First-principles data

According to GGA-PBE, YNiSb [F-43m] has a calculated smallest valence-to-conduction band gap at the same k-point of 1.175 eV.
According to HSE06@PBE, SbTaCl<sub>8</sub> [Cmmm, no. 65] (external pressure of 1.5 GPa) has a calculated electronic band gap of 1.9 eV.
At the GGA-PBEsol level, HfPtSSe<sub>3</sub> [P3m1, no. 156] (remark: doubtful: it includes the strain energy of another functional's geometry) shows an E<sub>f</sub> of -0.9 eV/atom.
According to HSE06 hybrid DFT, WMoSe4 [P-6m2] (+3.6% biaxial strain in the (0001) plane, other dimensions held) has a calculated smallest valence-to-conduction band gap at the same k-point of 1.452 eV. As measured, unstrained WMoSe4 (alloy, P63/mmc) has a smallest direct gap of 1.6 eV (80 K, reflectance).
According to rVV10, TaZr2SnSe3S5 [P3m1] (on the lattice of TaMo2SnSe3S5) has a mean density of states in a window of roughly ±0.4 eV centred on E<sub>F</sub> of 0.508 states/eV per atom.
At the r2SCAN meta-GGA level, Cr<sub>2</sub>MoO<sub>9</sub> [P4/mmm, no. 123] shows a magnetization M of 0.0 μB/atom.
According to PBEsol+D3, zincblende mercury selenide [F-43m, no. 216] (+2.4% isotropic strain within the (001) plane) has a total energy per atom referenced to zero strain of 2.780 meV/atom and an avg. in-plane stress (+ = tension) of 0.685 GPa.
According to r2SCAN meta-GGA, RuCoAl<sub>2</sub> [Fm-3m, no. 225] has a volume per atom of 12 Å³ per atom.
At the optB88-vdW level, Cd<sub>3</sub>STe<sub>2</sub> [Cm, no. 8] shows a volume per atom of 33 Å³ per atom.
According to GGA-PBEsol, TaV<sub>4</sub>WC<sub>6</sub> [P-6, no. 174] (-1.6% isotropic strain within the (0001) plane) has a volume per atom of 9 Å³ per atom.
At the GFN1-xTB (tight binding) level, In<sub>2</sub>PAs [Pmm2, no. 25] (+4.5% isotropic strain within the (001) plane) shows a total energy per atom referenced to zero strain of 19.30 meV/atom and an avg. in-plane stress (+ = tension) of 2.495 GPa.
According to GGA-PBEsol, SrBaHfTiO<sub>6</sub> [P4/mmm, no. 123] (at the lattice parameters of SrBaHfZrO<sub>6</sub>) has an orientationally averaged effective hole mass (harmonic average) of 1.468 m_e.
According to r2SCAN meta-GGA, WP2 [C2/m] has a unit cell dimension a of 8.481 Å, a lattice constant b of 3.192 Å, a unit-cell parameter c of 7.475 Å, a crystallographic density D<sub>x</sub> of 9.250 g/cm^3, a mean nearest-neighbour distance of 2.384 Å and a conventional unit-cell parameter β of 119.3 °. When it is measured, a = 8.49, b = 3.162, c = 7.456 Å (alpha, monoclinic OsGe2-type, single crystal, single-crystal X-ray diffraction, on the paper's own axes) and the density is 9.3 g/cm³ (α).
At the PBE+D3(BJ) level, In4Te2SeS [P3m1] (-3% biaxial strain in the (0001) plane, other dimensions held) shows a mean nearest-neighbour distance of 2.691 Å, a minimum first-shell distance around Se of 2.655 Å and a first-shell Se bond distance (max.) of 2.655 Å.
At the PET-OMAD-S (machine-learned potential) level, Sc3AlN4 [Cmmm] (+0.8% biaxial strain in the (001) plane) shows a lowest zone-center optical phonon frequency (negative if imaginary) of 160.0 cm⁻¹.
According to r2SCAN meta-GGA, Au (gold) [Fm-3m, no. 225] has a B<sub>0</sub> of 155 GPa. Experimentally, Au (Fm-3m) has a bulk modulus of 173.2 GPa (300 K).
At the GGA-PBEsol level, RuNi<sub>3</sub>GeSi<sub>3</sub> [Pm, no. 6] shows a mean distance between the ruthenium site and the 10 closest atoms of 2.563 Å.
According to MACE-MPA-0 (machine-learned potential), CdCoO<sub>2</sub> [R3m, no. 160] (remark: not the ground state) has a lowest zone-center optical phonon frequency (negative if imaginary) of 60.49 cm⁻¹.
According to MACE-MPA-0 (machine-learned potential), Ta<sub>2</sub>RuN<sub>3</sub> [P3, no. 143] has a volume per atom of 11 Å³ per atom.
According to PBE+D3(BJ), Nb<sub>2</sub>Re<sub>2</sub>Se<sub>7</sub>Te [Pm, no. 6] (-1.5% isotropic strain within the (001) plane) has a first-shell Se bond distance (max.) of 2.598 Å and an ε<sub>⊥</sub> (normal to the (001) plane) of 0.735 %.
According to GGA-PBE, InAl2As3 [Imm2] (on the lattice of InAl2P3) has a calculated smallest valence-to-conduction band gap at the same k-point of 1.438 eV.
At the GGA-PBE level, Ge1 Sc4 Sn1 Te8 [C222] (+2% (001) biaxial strain) shows a total energy per atom referenced to zero strain of 5.709 meV/atom and an avg. in-plane stress (+ = tension) of 1.509 GPa.
At the r2SCAN meta-GGA level, RbPdFeF<sub>5</sub> [Imma, no. 74] shows a maximum spin magnetic moment on a single atom of 3.810 Bohr magnetons.
According to DFT-LDA, L12 Fe<sub>3</sub>Ga (ε_[001] = -2.4%, uniaxial) has a magnetization M of 1.6 μB/atom.
According to MACE-MPA-0+D3(BJ) (machine-learned potential), ZrTiO4 [P-4m2] has an E<sub>f</sub> of -3.3 eV/atom. In experiments on ZrTiO4 (orthorhombic alpha-PbO2 type, disordered, Pbcn), the formation enthalpy is -2015 kJ/mol (powder, 298 K, oxide-melt solution calorimetry with tabulated oxide enthalpies).
At the HSE06@PBE level, MgCdZn<sub>2</sub>S<sub>4</sub> [Cm, no. 8] shows a calculated smallest valence-to-conduction band gap at the same k-point of 3.081 eV.
At the GGA-PBE level, a 2D slab of GeBiGaTe4 (at the lattice parameters of GeBiSbTe4) shows a mean density of states in a window of roughly ±0.2 eV centred on E<sub>F</sub> of 0.306 states/eV per atom.
At the DFT-LDA level, SbB<sub>3</sub>N<sub>4</sub> [Pmm2, no. 25] shows a mean density of states in a window of roughly ±0.2 eV centred on E<sub>F</sub> of 0.214 states/eV per atom.
According to GGA-PBEsol, SiGe [P63/mmc] has a volume per atom of 18 Å³ per atom.
According to rVV10, CoPbH<sub>3</sub> [Cmcm, no. 63] (-1.2% isotropic strain within the (010) plane) has a unit cell dimension a of 3.261 Å, a unit-cell parameter c of 5.012 Å, a crystallographic density D<sub>x</sub> of 7.737 g/cm^3, a mean nearest-neighbour distance of 1.495 Å and a first-shell H bond distance (max.) of 1.632 Å.
At the GGA-PBEsol level, Al<sub>2</sub>Cu [P-3m1, no. 164] shows a unit cell dimension a of 2.842 Å, a unit-cell parameter c of 6.163 Å, a crystallographic density D<sub>x</sub> of 4.526 g/cm^3, a mean nearest-neighbour distance of 2.545 Å, a minimum first-shell distance around Cu of 2.545 Å and a first-shell Cu bond distance (max.) of 2.842 Å. As measured, Al2Cu (θ, I4/mcm) has a density of 4.36 g/cm³.
According to PBE+D3, In<sub>2</sub>GaAlO<sub>6</sub> [R3, no. 146] (external pressure of 8 GPa) has a volume per atom of 11 Å³ per atom.